Task: estimate the revPBE result for ilmenite NaSbO3 (+2.4% equibiaxial strain in (0001)).
Answer: volume 15.1 A^3/atom
Measurements on unstrained NaSbO3 (R-3) find a volume of 12.92 Å³/atom (diffraction).

Task: estimate the PBE0@PBE result for WMo3SeTe7 (space group P3m1) (-1.5% biaxial strain in the (0001) plane).
Answer: theoretical E_g^dir 2.118 eV

Task: estimate the PET-OMat-S (machine-learned potential) result for NbTa (space group Pm-3m).
Answer: G_H 18.18 GPa, Young's modulus (Voigt–Reuss–Hill average) 52.74 GPa, c11 225.3 GPa, c12 152.9 GPa, c44 11.02 GPa and Poisson's ratio ν_H in the Hill approximation 0.450

Q: What does DFT-PBE give for LiBeAs (space group P4/nmm) (+0.75% equibiaxial strain in (110))?
A: The volume is 14.6 A^3/atom.
In experiments on unstrained LiBeAs (P4/nmm), the volume is 14.57 Å³/atom (diffraction).

Task: estimate the DFT-PBE result for PdCo3Si4 (space group Pm).
Answer: near-Fermi-level density of states (DOS, window half-width ≈ 0.2 eV) 0.353 states/eV per atom

Q: What does HSEsol give for a sheet of ZrS2 (in the ZrSe2 lattice)?
A: The theoretical E_g^dir is 2.588 eV.

Task: estimate the DFT-PBE result for MoN (space group P6_3mc) (under 8 GPa).
Answer: lattice parameter along the a axis 2.916 Å, unit-cell parameter c 6.245 Å, density 7.943 g/cm^3, nearest-neighbor distance averaged over all atoms 1.969 Å and average nearest-neighbor distance at the 4-coordinate Mo site 2.023 Å
Measurements on MoN (hexagonal) at ambient pressure find a density of 9.2 g/cm³ (298 K).

Q: What does DFT-PBE give for Tl2LiBiCl6 (space group P4/mmm)?
A: The reciprocal of the direction-averaged inverse hole effective mass is 0.204 m_e.

Q: What does r²SCAN+rVV10 give for WMoS2Te2 (space group Pm)?
A: The theoretical energy band gap is 0.00 eV.

Q: What does DFT-r2SCAN give for a sheet of Ge2SSe (biaxial strain ε_∥ = +1%) (remark: doubtful: it relaxed to a cell whose proportions differ from the given one's by over 8%)?
A: The ionisation energy is 5.31 eV.

Task: estimate the PET-OMat-S (machine-learned potential) result for CoSb6S2 (space group P-62m).
Answer: heat of formation 0.23 eV per atom

Q: What does HSE06@PBE give for Al3PAsSb (space group Cm)?
A: The theoretical E_g^dir is 1.474 eV.